How well do first-principles methods describe KCdCl3 (Pnma)?

Formation energy
- calculated, PBE: -1.507 eV/atom
- calculated, HSE06+D3: -1.73 eV/atom
- calculated, r²SCAN+rVV10: -1.818 eV/atom
- calculated, r2SCAN: -1.759 eV/atom
- calculated, PET-OMAD-S (machine-learned potential): -1.498 eV/atom
- expt.: -844.7 kJ/mol, or -1.751 eV/atom (formation enthalpy, 298 K, quoted from Glushko's handbook)

Density
- calculated, PBE: 3.13 g/cm³
- calculated, HSE06+D3: 3.45 g/cm³
- calculated, r2SCAN: 3.3 g/cm³
- calculated, r²SCAN+rVV10: 3.42 g/cm³
- expt.: 3.33 g/cm³ (E24)